First-principles data

crystal, symmetry, case, method, result, expt.
hexagonal WHfN₂, P6̄m2, -, PET-OMat-S (machine-learned potential), formation energy -0.9 eV atom⁻¹, -
AlB2-type HfB2, P6/mmm, at 10 GPa, r2SCAN, average volume per atom 10 Å^3/atom, HfB2 (P6/mmm) at ambient pressure: volume = 9.90 Å³/atom (diffraction)
rhombohedral HgBa, R3̄m, -, PBEsol, theoretical band-gap energy 0.0 eV, "HgBa (CsCl type, Pm-3m): band gap = 0 eV (a metal, no gap)"
hexagonal WC, P-6m2, at 7.5 GPa, r2SCAN, "DOS within ~0.2 eV of EF 0.130 states/eV per atom; ħω_p (directional average) 3.202 eV; ħω_p,ab 3.229 eV; c-axis Drude plasma frequency 3.147 eV; direction-averaged ρλ 27.32 10⁻¹⁶ Ω m²; ρ0λ within the basal plane 25.89 10⁻¹⁶ Ω m²", -